Calculations on the Ba₆Bi₃O(110) surface (space group Cmc2₁) with r²SCAN+rVV10 yield a surface energy of 0.45 J/m².
Calculations on the Zr₂Se₃(001) surface (space group C2/m) with r²SCAN+rVV10 yield a surface energy of 0.74 J/m².
Calculations on 8H-zinc monosulfide (space group P6₃mc) with hybrid DFT (HSE06) yield a computed least direct gap of 3.30 eV, a density of 4.05 g/cm³ and an energy above competing phases of -604 meV/atom. Experimentally, it has a band gap of 3.83 eV (8H). Experimentally, ZnS (phase not stated) has a density of 4.08 g/cm³ (CVD material).
Calculations on tristrontium diphosphide (space group I4̄2d) with DFT (r2SCAN) yield a lattice thermal conductivity along a at 300 K by the Boltzmann equation in r2SCAN of 1.17 W/(m K), a lattice thermal conductivity along b at 300 K by the Boltzmann equation in r2SCAN of 1.17 W/(m K), a lattice thermal conductivity along c at 300 K by the Boltzmann equation in r2SCAN of 1.21 W/(m K), a free path beyond which half of the heat is carried at 300 K by the Boltzmann equation in r2SCAN of 31.5 nm, a mean lattice thermal conductivity with one isotope of each element at 300 K by the Boltzmann equation in r2SCAN of 1.18 W/(m K) and a share of the heat-carrying phonons' scattering that is by four-phonon collisions at 300 K by the Boltzmann equation in r2SCAN of 7.2 %.
Calculations on Ba₅Al₆O₁₄ (space group Cmc2₁) (temperature: 300, mass of: Al, mass: 69.7) with Boltzmann equation in r²SCAN, with Al's mass set to 69.7 yield a share of the lattice thermal conductivity that is tunnelling between modes at 300 K by the Boltzmann equation in r2SCAN, with one element's mass changed of 14.50 %, a share of the heat-carrying phonons' scattering that is by four-phonon collisions at 300 K by the Boltzmann equation in r2SCAN, with one element's mass changed of 5.8 %, a free path beyond which half of the heat is carried at 300 K by the Boltzmann equation in r2SCAN, with one element's mass changed of 56.0 nm, a lattice thermal conductivity along a at 300 K by the Boltzmann equation in r2SCAN, with one element's mass changed of 2.68 W/(m K), a lattice thermal conductivity along b at 300 K by the Boltzmann equation in r2SCAN, with one element's mass changed of 3.06 W/(m K) and a lattice thermal conductivity along c at 300 K by the Boltzmann equation in r2SCAN, with one element's mass changed of 2.55 W/(m K).
Calculations on Nb₃Mo (space group Fm3̄m) with DFT (r2SCAN) yield a spread of the superconducting gap over the Fermi surface in r2SCAN, with any correction for spin-orbit coupling of 32 %, a London penetration depth without defects in r2SCAN, with any correction for spin-orbit coupling of 31 nm, a coherence length without defects in r2SCAN, with any correction for spin-orbit coupling of 76 nm, a product of λ and the phonons' mean square energy in r2SCAN, with any correction for spin-orbit coupling of 279 meV² and a logarithmic mean energy of the phonons that couple in r2SCAN, with any correction for spin-orbit coupling of 14.0 meV.
With DFT (r2SCAN), we obtain for Pd₆Ag₃Sn (space group C2/m) a density of 11.22 g/cm³, an energy above competing phases of 2 meV/atom, a cohesive energy of 3.89 eV/atom and a states at Fermi level of 0.37 per eV per atom.
Calculations on Zr₆Tc₅Au (space group P3̄m1) with DFT (r2SCAN) yield a bulk modulus of 175 GPa.
Calculations on the Mn₃FeGe₂(010) surface (space group Amm2) with r²SCAN+rVV10 yield a surface energy of 1.47 J/m².
With a fit to the RPA's screening (on r²SCAN's bands), we obtain for ZnBeO₂ (space group Pna2₁) an inverse range of the screening of 1.49 Å⁻¹.
Calculations on the CaRu₂O₆(0001) surface (space group P3̄1m) with DFT (r2SCAN) yield an ionization potential of 6.42 eV.
With G0W0 with spin-orbit coupling, we obtain for Ca₂ZnN₂ (space group I4/mmm) a computed band gap of 1.88 eV. In experiments on it, the band gap is 1.6 eV (crystalline Ca2ZnN2, powder).